Computed values

Q: What does DFT-r2SCAN give for ordered Sc$_{0.5}$Al$_{0.5}$N in #156?
A: The volume per atom is 12 Å^3/atom.

Task: estimate the DFT (LDA) result for MgZnSSe in R3m (at 0.5 GPa).
Answer: volume per atom 22 Å^3/atom

Q: What does DFT-PBEsol give for BeCdGeOS3 in P1 (ε_biax = -1% in the (010) plane)?
A: The volume per atom is 18 Å^3/atom.

Task: estimate the DFT-PBEsol result for VPd$_3$Se$_4$ in #215.
Answer: volume per atom 24 Å^3/atom

Task: estimate the DFT-PBEsol result for Zr$_6$FeIn$_2$ in #189.
Answer: volume per atom 21 Å^3/atom

Q: What does DFT-r2SCAN give for Ba$_4$SrAu$_2$S$_7$O in #8 (-1.5% biaxial strain parallel to (100))?
A: The volume per atom is 26 Å^3/atom.

Q: What does r2SCAN+SOC give for MgGaAl in #74?
A: The volume per atom is 18 Å^3/atom.

Q: What does AM05 give for A15 Mo$_3$Ir (at 2.5 GPa)?
A: The volume per atom is 15 Å^3/atom.

Task: estimate the PET-OMAD-S (machine-learned potential) result for CaPtWO$_6$ in #149.
Answer: volume per atom 13 Å^3/atom

Task: estimate the DFT-r2SCAN result for CdZnGe2As4 in I-4.
Answer: volume per atom 24 Å^3/atom

Q: What does HISS give for Ge$_5$C in #4 (remark: doubtful: it relaxed to a cell whose proportions differ from the given one's by over 8%)?
A: The volume per atom is 17 Å^3/atom.

Task: estimate the DFT-r2SCAN result for BaLaScHfO$_6$ in #146.
Answer: volume per atom 15 Å^3/atom

Q: What does PET-MAD-S 1.6 (machine-learned potential) give for Mg$_3$Cd$_2$HgSe$_6$ in #156?
A: The volume per atom is 28 Å^3/atom.

Q: What does HSEsol give for Hf$_3$TaN$_3$ in #160?
A: The volume per atom is 13 Å^3/atom.

Task: estimate the DFT-r2SCAN result for Ti2Co in I4/mmm (at 8 GPa).
Answer: volume per atom 14 Å^3/atom
When Ti2Co (Fd-3m) at ambient pressure is measured, the volume is 12.70 Å³/atom (diffraction).

Q: What does PET-OMat-S (machine-learned potential) give for HfMo$_3$N$_4$ in #221?
A: The volume per atom is 11 Å^3/atom.